{"compound": "BaPbZr2O6", "space_group": "Amm2", "system": "on the lattice of BaPbTi2O6", "method": "PBEsol", "remark": "doubtful", "electron effective mass [m_e]": 0.76}
{"compound": "MoPd8", "space_group": "I4/mmm, tetragonal", "system": "ε_biax = +1.5% in the (001) plane", "method": "GFN1-xTB (tight binding)", "volume [Å³/atom]": 16.2}
{"compound": "Ag3CuRu2", "space_group": "Amm2, orthorhombic", "system": "ε_biax = -0.75% in the (001) plane", "method": "r²SCAN", "magnetic moment [μB/atom]": 0.66}
{"compound": "Ca2SnO4 (calcium orthostannate)", "space_group": "Fddd, orthorhombic", "method": "r²SCAN", "onset of strong absorption (10 per μm) [eV]": 4.067, "reflectance at 589 nm [%]": 10.12, "refractive index at 589 nm": 1.933, "extinction coefficient at 589 nm": 0.000, "refractive index at 193 nm": 2.125, "extinction coefficient at 193 nm": 0.416}
{"compound": "NaLiBeGeSe4", "space_group": "I-4", "system": "+1% uniaxial strain along [001]", "method": "PBEsol", "volume [Å³/atom]": 22.8}
{"compound": "Ir2Ni", "space_group": "P-3m1, trigonal", "method": "HSE06", "theoretical band gap [eV]": 0.00}
{"compound": "UAu2", "space_group": "Cmmm, orthorhombic", "method": "PBEsol", "lattice constant a [Å]": 4.807, "lattice constant b [Å]": 8.309, "lattice constant c [Å]": 2.926, "density [g/cm³]": 17.96, "mean distance to the nearest neighbour [Å]": 2.822, "shortest distance from Au to its first shell of neighbours [Å]": 2.770}
{"compound": "CsMnBr3", "space_group": "P63/mmc", "system": "+1% biaxial strain in the (0001) plane", "method": "PBEsol", "remark": "not the ground state", "strain normal to the (0001) plane [%]": -0.280}
{"compound": "dry ice (carbon dioxide)", "experiment": "volume 14.82 Å³/atom (150 K, diffraction)", "method": "LDA", "volume [Å³/atom]": 12.4}
{"compound": "NiAg5In4", "space_group": "C2/m", "method": "r²SCAN", "shortest distance from Ni to its first shell of neighbours [Å]": 2.585, "longest distance from Ni to its first shell of neighbours [Å]": 2.788}
{"compound": "wolframite-type manganese molybdate", "system": "ε_biax = -1.5% in the (001) plane", "method": "MACE-MPA-0 (machine-learned potential)", "energy relative to the unstrained cell [meV/atom]": 3.219, "mean in-plane stress, positive in tension [GPa]": -2.909}
{"compound": "Y3InN2", "space_group": "P6_3/mmc, hexagonal", "method": "TM", "theoretical band gap [eV]": 0.00}